[r2SCAN+rVV10] PbZn(BO3)2 [P2/c]: volume = 10 Å³/atom
[r²SCAN] CaYAlSiO6 [Pc]: volume = 10 Å³/atom
[r²SCAN] LiBa2Sr2AgSc2HfO8Te2 [I-4m2]: volume = 17 Å³/atom
[r²SCAN] lithium thorium zirconium nitride (Li6ThZr2N6) [P-31m]: volume = 11 Å³/atom
[r²SCAN] calcium gold nitride (Ca2AuN) [Cmcm]: volume = 20 Å³/atom; vs observed: volume 19.89 Å³/atom (diffraction)
[r²SCAN] KSrLaV2O8 [R3m]: volume = 14 Å³/atom
[r²SCAN] barium niobium oxide (Ba5Nb2O10) [Cmc21]: volume = 17 Å³/atom
[r2SCAN+U+rVV10] strontium nickel fluoride (Sr2NiF6) [P-3]: volume = 13 Å³/atom
[r²SCAN] Fe-Rh-Zn compound FeRh2Zn [Fm-3m]: volume = 13 Å³/atom
[r²SCAN] Nb-Mn-Co compound NbMnCo [Imma]: volume = 13 Å³/atom
[r²SCAN] Li2Ta5Ru3Ir3Al2Sn3 [Imm2]: volume = 17 Å³/atom
[r²SCAN] W-Mo-Ni-Pd compound WMo2Ni3Pd3 [Pmmn]: volume = 14 Å³/atom
[GGA-PBEsol] ordered Zr0.8Ti0.2C [R-3m]: volume = 12 Å³/atom
[r²SCAN] zirconium titanium silicide (Zr2TiSi) [P42/n]: volume = 20 Å³/atom
[r2SCAN+rVV10] CaZn2As2 [P-3m1]: volume = 21 Å³/atom; vs observed: volume 21.03 Å³/atom (diffraction)
[HSE] B2CS [I-42d]: volume = 9 Å³/atom
[r²SCAN] Er-Ni-Pt-Pb compound ErNi6Pt24Pb [P4/mmm]: volume = 15 Å³/atom
[r²SCAN] ZnSn2O5 [Cmcm]: volume = 13 Å³/atom
[r²SCAN] samarium thorium germanide (SmThGe2) [Cmcm]: volume = 26 Å³/atom
[r2SCAN+rVV10] KBaLuH6 [P-6m2]: volume = 14 Å³/atom
[r²SCAN] V-Tc-Ni compound V5TcNi2 [P-4m2]: volume = 13 Å³/atom
[r²SCAN] BaTh4(AsO4)6 [C2]: volume = 15 Å³/atom
[r2SCAN+rVV10] Rh4Sb3Te5 [R3]: volume = 22 Å³/atom
[HSE06+D3] LiMgCdAlTe4 [I-4]: volume = 30 Å³/atom
[r2SCAN+rVV10] cesium bismuth copper oxide (Cs12Bi3CuO11) [P1]: volume = 27 Å³/atom
[r²SCAN] Y-Cu compound Y2Cu15 [R-3m]: volume = 14 Å³/atom
[r²SCAN] Hf5Ge3 [P63/mcm]: volume = 19 Å³/atom
[r²SCAN] ordered Hf0.5Zr0.5O2 [P212121]: volume = 11 Å³/atom
[r²SCAN] Pd6Si2As [P-62m]: volume = 15 Å³/atom
[HSE] lanthanum magnesium tungsten oxide (La4Mg3W3O18) [P-1]: volume = 13 Å³/atom
[r²SCAN] Y2PaRu [Pnma]: volume = 27 Å³/atom
[r2SCAN+rVV10] magnesium zirconium chloride (MgZrCl6) [P-31c]: volume = 25 Å³/atom